Q: What does PBEsol give for Y4LaIn3O12 (P-1)?
A: The volume is 13.6 Å³ per atom.

Q: What does r²SCAN give for Sb2RuTiO6 (C2/m)?
A: The formation energy is -1.50 eV per atom.

Task: estimate the r2SCAN+D3(BJ) result for HfTe3 (Cmcm).
Answer: density 7.939 g/cm³, mean distance to the nearest neighbour 2.878 Å, lattice constant a 5.914 Å, lattice constant b 20.30 Å, lattice constant c 3.911 Å and mean distance from the Te site to its first shell of neighbours 2.978 Å

Task: estimate the PBEsol result for Sc4PdAg2Ga (R-3m).
Answer: elastic constant C33 170.7 GPa, elastic constant C44 33.72 GPa, Poisson's ratio (Hill average) 0.337, longitudinal speed of sound in a polycrystal 4.788 km/s, transverse speed of sound in a polycrystal 2.377 km/s and elastic Debye temperature 299.8 K

Task: estimate the MACE-MPA-0 (machine-learned potential) result for CuCoO4 (Cmmm) (remark: without LO-TO splitting).
Answer: highest zone-center phonon 579 cm⁻¹

Task: estimate the r2SCAN+rVV10 result for FeCuLuBaO5 (P4mm) (remark: not the ground state).
Answer: magnetic moment 0.54 μB per atom

Q: What does SevenNet-0 (machine-learned potential) give for NbLu2LiO6 (P2_1/c)?
A: The formation energy is -3.09 eV per atom.

Task: estimate the r²SCAN result for Cu2AgSbSe4 (I-42m).
Answer: elastic constant C33 74.24 GPa, elastic constant C44 24.66 GPa, Poisson's ratio (Hill average) 0.359, longitudinal speed of sound in a polycrystal 3.828 km/s, transverse speed of sound in a polycrystal 1.797 km/s and elastic Debye temperature 208.3 K

Q: What does SevenNet-l3i5 (machine-learned potential) give for Sn2Cu5Pd (Pmm2)?
A: The volume is 14.8 Å³ per atom.

Q: What does r2SCAN+SOC give for SnTi4SiN2 (P-6m2)?
A: The formation energy is -1.23 eV per atom.

Task: estimate the HSE06 result for NiSeS (P213).
Answer: calculated band gap 0.00 eV

Q: What does HSE06 give for VTiHf4 (Amm2)?
A: The magnetic moment is 0.62 μB per atom.

Task: estimate the PBEsol result for Hg4ZnSeTe4 (R3m) (-0.5% uniaxial strain along [0001]).
Answer: energy relative to the unstrained cell 0.155 meV/atom and uniaxial stress, positive in tension -0.290 GPa

Q: What does SCAN give for Fe2N (P-31m) (remark: doubtful: it includes the strain energy of another functional's geometry)?
A: The formation energy is 0.03 eV per atom.
In the lab, Fe2N (phase not stated) shows a formation enthalpy of -3.762 kJ/mol (298 K).

Task: estimate the r²SCAN result for NiPtRu4 (Pm) (Pm ordering).
Answer: density of states within about 0.4 eV of the Fermi level 1.123 states/eV per atom and energy relative to the Amm2 order -7.724 meV/atom

Q: What does HSE06 give for MnLaSb2 (P4/nmm)?
A: The largest spin moment on one atom is 4.268 μB.

Q: What does mBJ give for MoAl6O12 (R-3)?
A: The calculated smallest direct gap is 3.249 eV.

Task: estimate the r²SCAN result for WIr5 (Amm2) (-1.2% biaxial strain in the (100) plane).
Answer: volume 14.3 Å³ per atom

Q: What does HSE06 give for Cd3IrTa4 (Pmmm)?
A: The formation energy is 0.10 eV per atom.

Q: What does PBEsol give for OsBa2P2 (I4/mmm) (4 GPa)?
A: The largest spin moment on one atom is 0.251 μB.

Q: What does vdW-DF2 give for MnRbCsF5 (Pmmm) (remark: doubtful)?
A: The hole mass (harmonic mean over directions) is 1.701 m_e.

Q: What does Stillinger-Weber (force field) give for Cd6S2Se3Te (Cm) (+1.6% biaxial strain in the (001) plane, other dimensions held)?
A: The energy relative to the unstrained cell is 5.410 meV/atom and the mean in-plane stress, positive in tension is 1.908 GPa.

Task: estimate the PBEsol result for Al5Nb (R32) (remark: without LO-TO splitting).
Answer: highest zone-center phonon 380 cm⁻¹

Q: What does LDA give for alpha-lithium iodate (+2% strain applied along the [0001] axis)?
A: The volume is 12.3 Å³ per atom.
When unstrained LiIO3 (P63) is measured, the volume is 13.44 Å³/atom (diffraction).